crystal; space group; system; experimental value; theory; result
β-plumbous fluoride; -; 10 GPa; "PbF2 (fluorite, Fm-3m) at ambient pressure: longitudinal speed of sound 3.431 km/s (300 K, Hill average of single-crystal elastic constants, ultrasonic pulse), transverse speed of sound 1.7 km/s (single crystal, 298 K, Hill average of single-crystal constants, resonance), Debye temperature 230 K (low-temperature limit); PbF2 (β, Fm-3m) at ambient pressure: Poisson's ratio 0.33"; PBEsol; "Hill-averaged Poisson ratio 0.413; longitudinal sound speed in the polycrystalline material 4.148 km/s; transverse wave speed c_T in a polycrystalline solid 1.597 km/s; Debye characteristic temperature from elastic data 216.7 K"
Ca3AsCl3; No. 221; -; -; LDA; "Hill-averaged Poisson ratio 0.238; longitudinal sound speed in the polycrystalline material 5.513 km/s; transverse wave speed c_T in a polycrystalline solid 3.233 km/s; Debye characteristic temperature from elastic data 364.5 K"
BaS; Fm-3m; on the lattice of SrS; -; PBEsol; Hill-averaged Poisson ratio 0.360
Sc3SnC; No. 221; -; -; PET-OMAD-S (machine-learned potential); "Hill-averaged Poisson ratio 0.183; longitudinal sound speed in the polycrystalline material 6.600 km/s; transverse wave speed c_T in a polycrystalline solid 4.111 km/s; Debye characteristic temperature from elastic data 514.9 K"
Sc3BTl; Pm-3m; -; -; PBEsol; "Hill-averaged Poisson ratio 0.215; longitudinal sound speed in the polycrystalline material 5.212 km/s; transverse wave speed c_T in a polycrystalline solid 3.139 km/s; Debye characteristic temperature from elastic data 381.3 K"
KH (potassium hydride); No. 225; -; -; PET-OMAD-S (machine-learned potential); "Hill-averaged Poisson ratio 0.195; longitudinal sound speed in the polycrystalline material 4.338 km/s; transverse wave speed c_T in a polycrystalline solid 2.670 km/s; Debye characteristic temperature from elastic data 312.9 K"
rock-salt potassium fluoride; -; -; Poisson's ratio 0.275 (isotropic average of measured elastic constants), longitudinal speed of sound 4.641 km/s (298 K), transverse speed of sound 2.571 km/s (rock salt, 295 K, Hill average of single-crystal constants, ultrasonic pulse), Debye temperature 336 K (calorimetric, low-temperature limit); PBE; "Hill-averaged Poisson ratio 0.261; longitudinal sound speed in the polycrystalline material 4.634 km/s; transverse wave speed c_T in a polycrystalline solid 2.636 km/s; Debye characteristic temperature from elastic data 321.8 K"
B1 scandium monoarsenide; -; -; -; PBEsol; "Hill-averaged Poisson ratio 0.246; longitudinal sound speed in the polycrystalline material 5.800 km/s; transverse wave speed c_T in a polycrystalline solid 3.364 km/s; Debye characteristic temperature from elastic data 410.4 K"
cubic barium metastannate; -; 20 GPa; "BaSnO3 (cubic perovskite, Pm-3m) at ambient pressure: longitudinal speed of sound 6150 m/s, or 6.15 km/s, transverse speed of sound 3333 m/s, or 3.333 km/s; BaSnO3 (cubic, Pm-3m) at ambient pressure: Poisson's ratio 0.22 (ceramic), Debye temperature 522 K (ceramic, from elastic constants, about 95% dense, ultrasonic pulse-echo)"; PBEsol; "Hill-averaged Poisson ratio 0.275; longitudinal sound speed in the polycrystalline material 7.228 km/s; transverse wave speed c_T in a polycrystalline solid 4.025 km/s; Debye characteristic temperature from elastic data 571.9 K"
B2 YAg; -; -; -; PET-OMAD-S (machine-learned potential); "Hill-averaged Poisson ratio 0.320; longitudinal sound speed in the polycrystalline material 3.834 km/s; transverse wave speed c_T in a polycrystalline solid 1.971 km/s; Debye characteristic temperature from elastic data 231.2 K"
CsI (caesium iodide); No. 225; -; "CsI (CsCl structure, Pm-3m): transverse speed of sound 1.267 km/s (polycrystal, derived from elastic constants and density, VRH average); CsI (CsCl type, Pm-3m): longitudinal speed of sound 2.225 km/s (286 K, Hill average from single-crystal constants, ultrasonic pulse), Debye temperature 101 K (298 K, diffraction, X-ray Debye-Waller factors); CsI (cubic, Pm-3m): Poisson's ratio 0.27 (293 K, polycrystal average from single-crystal data)"; LDA; "Hill-averaged Poisson ratio 0.330; longitudinal sound speed in the polycrystalline material 2.207 km/s; transverse wave speed c_T in a polycrystalline solid 1.112 km/s; Debye characteristic temperature from elastic data 99.67 K"
TiTaAl2; No. 47; -; -; PBEsol; "Hill-averaged Poisson ratio 0.286; longitudinal sound speed in the polycrystalline material 5.702 km/s; transverse wave speed c_T in a polycrystalline solid 3.120 km/s; Debye characteristic temperature from elastic data 410.8 K"
K2Te (dipotassium telluride); No. 225; -; -; PBEsol; "Hill-averaged Poisson ratio 0.296; longitudinal sound speed in the polycrystalline material 3.041 km/s; transverse wave speed c_T in a polycrystalline solid 1.636 km/s; Debye characteristic temperature from elastic data 154.4 K"
rock-salt NaBr; Fm-3m; -; Poisson's ratio 0.254 (rock salt, 300 K, Hill average of single-crystal elastic constants, ultrasonic pulse), longitudinal speed of sound 3.357 km/s (rock salt, 298 K, Hill average of single-crystal elastic constants, ultrasonic pulse), transverse speed of sound 1.885 km/s (298 K), Debye temperature 225 K (rocksalt, calorimetric, low-temperature limit); LDA; "Hill-averaged Poisson ratio 0.275; longitudinal sound speed in the polycrystalline material 3.608 km/s; transverse wave speed c_T in a polycrystalline solid 2.009 km/s; Debye characteristic temperature from elastic data 230.5 K"
cubic BAs; F-43m; +1.5% uniaxial strain along [111]; "unstrained BAs (cubic, F-43m): Poisson's ratio 0.22; unstrained BAs (zincblende, F-43m): Debye temperature 800 K"; PBEsol; "Hill-averaged Poisson ratio 0.139; longitudinal sound speed in the polycrystalline material 7.636 km/s; transverse wave speed c_T in a polycrystalline solid 4.943 km/s; Debye characteristic temperature from elastic data 674.5 K"
rock-salt zinc monoxide; -; -; "ZnO (P63mc): longitudinal speed of sound 6.33 km/s, transverse speed of sound 2.73 km/s (303 K); ZnO (wurtzite, P63mc): Debye temperature 416 K (extrapolated to 0 K); ZnO (zincite, P63mc): Poisson's ratio 0.357 (polycrystal, 298 K, 99% dense, ultrasonic interferometry)"; PBEsol; "Hill-averaged Poisson ratio 0.335; longitudinal sound speed in the polycrystalline material 6.352 km/s; transverse wave speed c_T in a polycrystalline solid 3.162 km/s; Debye characteristic temperature from elastic data 494.3 K"
MgZnSSe; No. 25; ε_biax = +2.4% in the (010) plane; -; PBEsol; "Hill-averaged Poisson ratio 0.320; longitudinal sound speed in the polycrystalline material 4.805 km/s; transverse wave speed c_T in a polycrystalline solid 2.472 km/s; Debye characteristic temperature from elastic data 289.6 K"
BN (boron nitride); No. 216; ε_biax = -1% in the (111) plane; "BN (F-43m): Poisson's ratio 0.12 (single crystal, dense-aggregate value from single-crystal elastic constants); unstrained BN (zinc blende, F-43m): transverse speed of sound 11200 m/s, or 11.2 km/s (orientational average, inelastic X-ray scattering); unstrained BN (zincblende, F-43m): longitudinal speed of sound 16420 m/s (orientational average, from measured elastic moduli), Debye temperature 1700 K"; PBEsol; "Hill-averaged Poisson ratio 0.132; longitudinal sound speed in the polycrystalline material 16.29 km/s; transverse wave speed c_T in a polycrystalline solid 10.61 km/s; Debye characteristic temperature from elastic data 1932 K"
Mg2Pb (dimagnesium plumbide); No. 225; -; Poisson's ratio 0.21, Debye temperature 244 K; PBEsol; "Hill-averaged Poisson ratio 0.256; longitudinal sound speed in the polycrystalline material 3.606 km/s; transverse wave speed c_T in a polycrystalline solid 2.065 km/s; Debye characteristic temperature from elastic data 229.0 K"
TiTaCu2; Pmmm; -; -; r²SCAN; "Hill-averaged Poisson ratio 0.349; longitudinal sound speed in the polycrystalline material 4.816 km/s; transverse wave speed c_T in a polycrystalline solid 2.322 km/s; Debye characteristic temperature from elastic data 319.4 K"
CaAuBi; F-43m; -; -; PBEsol; "Hill-averaged Poisson ratio 0.293; longitudinal sound speed in the polycrystalline material 3.251 km/s; transverse wave speed c_T in a polycrystalline solid 1.759 km/s; Debye characteristic temperature from elastic data 195.3 K"
LuN (lutetium(III) nitride); No. 225; -; -; PBEsol; "Hill-averaged Poisson ratio 0.176; longitudinal sound speed in the polycrystalline material 5.689 km/s; transverse wave speed c_T in a polycrystalline solid 3.567 km/s; Debye characteristic temperature from elastic data 496.6 K"
zinc-blende InP; F-43m; +1.2% uniaxial strain along [110]; "unstrained InP (F-43m): Poisson's ratio 0.36, transverse speed of sound 3.08 km/s, Debye temperature 321 K; unstrained InP (zincblende, F-43m): longitudinal speed of sound 5.13 km/s (300 K)"; PBEsol; "Hill-averaged Poisson ratio 0.288; longitudinal sound speed in the polycrystalline material 4.776 km/s; transverse wave speed c_T in a polycrystalline solid 2.605 km/s; Debye characteristic temperature from elastic data 294.0 K"
rock-salt rubidium chloride; -; -; Poisson's ratio 0.3 (polycrystal, 298 K), longitudinal speed of sound 3.074 km/s (rock salt, 298 K, Hill average of single-crystal elastic constants, ultrasonic pulse), transverse speed of sound 1.658 km/s (rock salt, 298 K, Hill average of single-crystal elastic constants, ultrasonic pulse), Debye temperature 165 K (calorimetric, low-temperature limit); PBE; "Hill-averaged Poisson ratio 0.272; longitudinal sound speed in the polycrystalline material 3.025 km/s; transverse wave speed c_T in a polycrystalline solid 1.694 km/s; Debye characteristic temperature from elastic data 167.7 K"